DFT results

| Compound | Space group | Case | Functional | Polycrystalline Poisson's ratio ν (Hill average) | Polycrystalline P-wave velocity [km/s] | Shear sound speed (polycrystalline) [km/s] | Debye temperature from elastic constants [K] | experimental value |
|---|---|---|---|---|---|---|---|---|
| cubic aluminium antimonide | F-43m | at 6 GPa | LDA | 0.336 | 5.062 | 2.516 | 283.5 | AlSb (F-43m) at ambient pressure: Poisson's ratio 0.268 (isotropic average of measured elastic constants), longitudinal speed of sound 4.85 km/s (298 K), transverse speed of sound 2.84 km/s, Debye temperature 292 K (referred to 0 K) |